Computed values

compound; space group; system; lab value; functional; remark; result
Ta3VS10; Pm; -; -; DFT (PBEsol); without LO-TO splitting; ω_max(Γ) 606 cm^-1
AlB2-type VB2; P6/mmm; [1-100] axis strained uniaxially by +0.8%; "unstrained VB2 (AlB2 type, P6/mmm): density 5.1 g/cm³ (X-ray density); unstrained VB2 (P6/mmm): a = 2.98, c = 3.05 Å (diffraction)"; DFT (PBE); -; "a-axis length 3.013 Å; c-axis lattice parameter 3.024 Å; theoretical density 5.090 g cm⁻³; average nearest-neighbor distance ⟨dNN⟩ 1.922 Å; min. B–1NN distance 1.733 Å; longest B bond length in the first coordination shell 1.741 Å"
orthorhombic MgSiO3 perovskite; -; [100] axis strained uniaxially by +1.5%; -; rigid-ion Morse (force field); -; "strain energy 2.135 meV per atom; uniaxial normal stress (compression negative) 5.168 GPa"
B2 NiAl; Pm-3m; -; volume 11.96 Å³/atom (diffraction); PBE+rVV10L; -; volume per atom 12.0 Å^3/atom